{"formula": "SrCdS2O8", "sg": "R-3", "xc": "PBEsol+D3(BJ)", "remark": "doubtful", "hole effective mass (harmonic mean over directions) [m0]": 2.947}
{"formula": "YGaCO", "sg": "R-3m", "case": "-1.5% strain applied along the [1-100] axis", "xc": "DD-r²SCANH", "theoretical band gap [eV]": 1.70}
{"formula": "GaAl3SbAs3", "sg": "R3m", "case": "-1.2% uniaxial strain along [1-100]", "xc": "DFT (PBEsol)", "wavenumber of the lowest-lying optical phonon at the Brillouin zone centre (negative if imaginary) [cm⁻¹]": 42.29}
{"formula": "PbSnSSe", "sg": "R-3m", "xc": "r²SCAN+rVV10", "cell volume per atom [Å³/atom]": 26.5}
{"formula": "Ba2SeTe", "sg": "R3m", "xc": "hybrid DFT (HSE06)", "theoretical minimum direct energy gap [eV]": 3.006, "E − E(R-3m) [meV atom⁻¹]": 86.35}
{"formula": "Cd4HgS4Te", "sg": "Imm2", "xc": "hybrid DFT (HSE06)", "theoretical minimum direct energy gap [eV]": 1.095}
{"formula": "Sc2Ru3Ni", "sg": "R-3m", "xc": "hybrid DFT (HSE06)", "theoretical band gap [eV]": 0.00}
{"formula": "Ag5Pt", "sg": "Pmmm", "xc": "DFT (r2SCAN)", "wavenumber of the lowest-lying optical phonon at the Brillouin zone centre (negative if imaginary) [cm⁻¹]": 45.19}
{"formula": "In2Al3As2Sb3", "sg": "R3m", "case": "-4.5% equibiaxial strain in (0001)", "xc": "SevenNet-0 (machine-learned potential)", "remark": "without LO-TO splitting", "highest optical phonon frequency at Γ [cm⁻¹]": 315}
{"formula": "CaSn2Te3", "sg": "P-3m1", "xc": "DFT (PBEsol)", "average electron effective mass [m0]": 0.15}
{"formula": "KNa4Br5", "sg": "R-3m", "xc": "DFT (PBEsol)", "C13 [GPa]": 14.67, "C33 [GPa]": 32.09, "C44 [GPa]": 14.45, "polycrystalline Poisson's ratio ν (Hill average)": 0.268, "vL (polycrystal) [km s⁻¹]": 3.305, "speed of sound (shear waves, polycrystal) [km s⁻¹]": 1.861}
{"formula": "ikunolite (Bi4S3)", "experimental value": "volume = 27.83 Å³/atom (diffraction)", "xc": "PET-OMAD-S (machine-learned potential)", "cell volume per atom [Å³/atom]": 27.3}
{"formula": "Ba2TlSbO6", "sg": "I4/m", "case": "P = 12 GPa", "xc": "hybrid DFT (HSE06)", "volume change [%]": -7.123}
{"formula": "MgCd3S2TeSe", "sg": "Cm", "xc": "MACE-MPA-0+D3(BJ) (machine-learned potential)", "speed of sound (shear waves, polycrystal) [km s⁻¹]": 1.659, "Debye temperature ΘD from the average sound velocity [K]": 184.2}
{"formula": "LuFCl2", "sg": "C2/c", "case": "P = 12 GPa", "xc": "hybrid DFT (HSE06)", "theoretical minimum direct energy gap [eV]": 6.353}
{"formula": "Pd3Zn", "sg": "P-6m2", "case": "fixed Cu3Zn cell", "xc": "DFT (PBEsol)", "basal-plane ρλ [10⁻¹⁶ Ω m²]": 5.309, "ρλ figure of merit for c-axis transport [10⁻¹⁶ Ω m²]": 11.85}
{"formula": "wurtzite MgSe", "sg": "P63mc", "case": "+2.4% equibiaxial strain in (10-10)", "experimental value": "unstrained MgSe (zinc blende, F-43m): band gap = 4.05 eV (300 K)", "xc": "DFT (LDA)", "theoretical band gap [eV]": 2.21}
{"formula": "SrAg2O2", "sg": "I41/amd", "xc": "SevenNet-l3i5 (machine-learned potential)", "E_form [eV per atom]": -1.16}
{"formula": "LiSe", "sg": "Immm", "xc": "DFT (r2SCAN)", "crystal density [g/cm³]": 3.707, "mean NN distance [Å]": 2.655, "lattice parameter a [Å]": 3.851, "lattice parameter b [Å]": 5.372, "c lattice constant [Å]": 7.442, "average distance from the Li site to its 11 nearest neighbors [Å]": 2.984}
{"formula": "Ta2VGeSi5", "sg": "C2", "xc": "PBEsol+DMFT", "largest long-lived d-shell local moment in the paramagnetic state [Bohr magnetons]": 0.218, "maximum short-time (τ = 0) d-shell moment [Bohr magnetons]": 1.856, "quasiparticle mass renormalisation": 1.105}
{"formula": "MgCd2S3", "sg": "P-3m1", "case": "+1.5% biaxial strain in the (0001) plane", "xc": "DFT (r2SCAN)", "lattice parameter a [Å]": 3.857, "c lattice constant [Å]": 9.218, "crystal density [g/cm³]": 4.827, "mean NN distance [Å]": 2.691, "shortest Mg–X distance (X in the first shell) [Å]": 2.655, "distance from Mg to its farthest first-shell neighbor [Å]": 2.655}
{"formula": "Ta2VN3", "sg": "P-62c", "case": "fixed Ta2NbN3 cell", "xc": "hybrid DFT (HSE06)", "theoretical band gap [eV]": 0.00}
{"formula": "Zr3TaC", "sg": "Pm-3m", "xc": "DFT (PBEsol)", "remark": "without LO-TO splitting", "highest optical phonon frequency at Γ [cm⁻¹]": 536}
{"formula": "GeSi6C7", "sg": "R3m", "xc": "DFT (r2SCAN)", "wavenumber of the lowest-lying optical phonon at the Brillouin zone centre (negative if imaginary) [cm⁻¹]": 109.7, "average lattice thermal conductivity at 300 K [W/(m·K)]": 222.0, "300 K lattice thermal conductivity (LTC) transverse to the c axis [W/(m·K)]": 279.0, "c-axis lattice thermal conductivity at 300 K [W/(m·K)]": 107.9, "average lattice thermal conductivity of the isotopically pure crystal at 300 K [W/(m·K)]": 278.9}
{"formula": "ZrTaSi", "sg": "I4/mmm", "xc": "SG4", "E_form [eV per atom]": -0.80}
{"formula": "Ca3MgRh4N4", "sg": "I-42m", "xc": "DFT (PBEsol)", "bulk modulus [GPa]": 117}
{"formula": "Nb2Ti2CN3", "sg": "Pm", "xc": "SevenNet-l3i5 (machine-learned potential)", "remark": "without LO-TO splitting", "highest optical phonon frequency at Γ [cm⁻¹]": 695}
{"formula": "KGaGeSeS3", "sg": "P1", "xc": "PET-OMAD-S+D3(BJ) (machine-learned potential)", "bulk modulus [GPa]": 24}
{"formula": "TaNbAl4", "sg": "F-43m", "xc": "DFT (PBEsol)", "remark": "without LO-TO splitting", "highest optical phonon frequency at Γ [cm⁻¹]": 575}
{"formula": "Ca2Ti2SnO8", "sg": "C2/m", "xc": "rigid-ion Morse (force field)", "cell volume per atom [Å³/atom]": 13.1}
{"formula": "MgTiPdIn", "sg": "F-43m", "xc": "PET-MAD-S 1.6 (machine-learned potential)", "remark": "without LO-TO splitting", "highest optical phonon frequency at Γ [cm⁻¹]": 266}
{"formula": "Mg2Pt3Si", "sg": "R-3m", "xc": "DFT (r2SCAN)", "near-Fermi-level density of states (DOS, window half-width ≈ 0.2 eV) [states/eV per atom]": 0.249}